[PBEsol] BiCuO3, film with its surfaces parallel to the (001) planes, thickness ≈ 13 Å, indices referred to the ordered cell, As substituted for the outermost Bi: E_vac − E_VBM = 6.29 eV
[TASK] Ge2SeTe in Pmc21, 2D sheet, number of layers: 2 (remark: doubtful: the cells may differ in a second way, such as a distortion that only some of them made, so their differences needn't come from the stated change): E_vac − E_VBM = 4.03 eV
[HSE06] (001)-oriented NbSr2N3 surface in C2/c, slab thickness = 6.2 Å: E_vac − E_VBM = 4.33 eV
[r2SCAN+rVV10] (010)-oriented Mg3SSe2 surface in Cc, slab thickness = 6.2 Å: E_vac − E_VBM = 6.15 eV
[r2SCAN] CsK2Sb in Fm-3m, (110) surface, 9.1 Å film: E_vac − E_VBM = 2.66 eV; vs expt.: CsK2Sb (Fm-3m): ionisation energy = 2.1 eV (film)
[r2SCAN+rVV10] Pb2CaO2Cl2, neutral chlorine vacancy defect (v_Cl) in a sheet, cell size N_atoms = 35 (remark: doubtful): E_vac − E_VBM = 3.90 eV
[HSE06] (100)-oriented SnGe2 surface in Imma, H-terminated 8.4 Å slab: E_vac − E_VBM = 4.70 eV
[HSE06+D3] SrHI in P4/nmm, 2D sheet, number of layers: 1: E_vac − E_VBM = 7.20 eV
[HSE06] LiBaGaP2 in C2/m, (100) surface, 10.8 Å film: E_vac − E_VBM = 3.68 eV
[WC] (110)-oriented K2GeF6 surface in Fm-3m, slab thickness = 11.6 Å: E_vac − E_VBM = 8.33 eV
[r2SCAN+SOC] (11-20)-oriented Hf3N4 surface in R-3m, slab thickness = 8.5 Å: E_vac − E_VBM = 3.45 eV
[r2SCAN+D3(BJ)] (010)-oriented R-Nb2O5 surface in C2/m, slab thickness = 9.6 Å: E_vac − E_VBM = 6.59 eV; vs expt.: Nb2O5 (phase not stated): ionisation energy = 7.79 eV